| crystal | symmetry | case | functional | calculated band gap [eV] | lab value |
|---|---|---|---|---|---|
| CaMg3La2Ir4 | C222 | - | DFT (LDA) | 0.00 | - |
| AgPbBi2Te4 | P2/m | at p = 2 GPa | PBEsol+D3(BJ) | 0.00 | - |
| SnGe3Si10 | R3m | (0001)-plane biaxial strain: -1% | DFT-r2SCAN | 0.00 | - |
| Cr2Mn3Al | P4/mmm | +1.5% biaxial strain parallel to (100), zero out-of-plane strain | DFT-PBEsol | 0.00 | - |
| Pb2CdS3 | I4/mmm | (110)-plane biaxial strain: +1.5% | DSH | 1.03 | - |
| Tl4MnSnF12 | R-3m | at p = 6 GPa | DFT-HSE06 | 2.53 | - |
| In4GaB2P7 | Imm2 | - | DFT-HSE06 | 0.98 | - |
| Ba3In2O6 | I4/mmm | -2.4% biaxial strain parallel to (001), zero out-of-plane strain | SCAN0 | 3.29 | unstrained Ba3In2O6 (tetragonal, I4/mmm): band gap 2.8 eV (powder) |
| MgZn6Se5Te2 | R3m | (0001)-plane biaxial strain: -1.6% | BEEF-vdW | 0.30 | - |
| 2H-AgAlO2 | - | - | DD-RSH-CAM | 3.50 | AgAlO2 (orthorhombic β, Pna21): band gap 2.95 eV |
| In2Ga5PSb6 | R3m | +3.6% uniaxial strain along [0001] | N12 | 0.00 | - |
| Zr3Cr2C2N3 | I4mm | - | revTPSS | 0.00 | - |
| Sn2Sb2O7 | C2/m | - | DFT-HSE06 | 0.00 | - |
| C10H6Se2 | P-1 | +2% biaxial strain parallel to (001), zero out-of-plane strain | HSEsol | 3.14 | - |
| Ni9GeSb2 | P4/mmm | -1% uniaxial strain along [001] | DFT-HSE06 | 0.00 | - |
| C26H8Cl2F14N2O4 | P-1 | - | HSE06+D3(BJ) | 2.49 | - |